TiSiC2 in R3m; DFT-PBE; volume 11.8 Å³ per atom
Sr-Ag compound SrAg₅ in #191; rSCAN; density of states at the Fermi level 0.406 states/eV per atom
zinc-blende AlAs in #216; GW (G₀W₀@PBE); computed smallest direct gap 2.732 eV; vs expt.: smallest direct gap = 3.0 eV (300 K)
magnesium iridium oxide MgIr₂O₄ in #227, (001) plane strained biaxially by +3%, remaining dimensions unchanged; PET-OMAD-S (machine-learned potential) (remark: without LO-TO splitting); highest zone-center phonon 543 cm⁻¹
rhenium boride Re₃B in #63, under 20 GPa pressure; LDA (VWN); density of states within about 0.2 eV of the Fermi level 0.534 states/eV per atom
β-Si3N4 in P63/m, +1.5% biaxial strain in the (0001) plane; DFT-PBEsol; computed smallest direct gap 4.492 eV; vs expt.: unstrained Si3N4 (cubic spinel, Fd-3m): band gap = 4.8 eV (powder, soft X-ray absorption and emission spectroscopy)
K2NiF4-type Sr₂HfO₄, -1% axial strain in the [100] direction; PET-OMAD-S (machine-learned potential); energy relative to the unstrained cell 1.244 meV/atom; uniaxial stress, positive in tension -2.692 GPa
TaNbN2 in C2/m, -3% biaxial strain in the (001) plane; DFT (LDA); computed band gap 0.00 eV
Si₅C₄Ge in #44; PET-OMat-S (machine-learned potential); volume 12.1 Å³ per atom
potassium titanium sulfide KTiS₂ in #166; DFT-PBEsol; magnetic moment 0.21 μB per atom
GeHf₂O₆ in #21; DFT-PBE; computed smallest direct gap 4.592 eV
SnSb₂Te₄, freestanding sheet; DFT-PBE; computed band gap 0.60 eV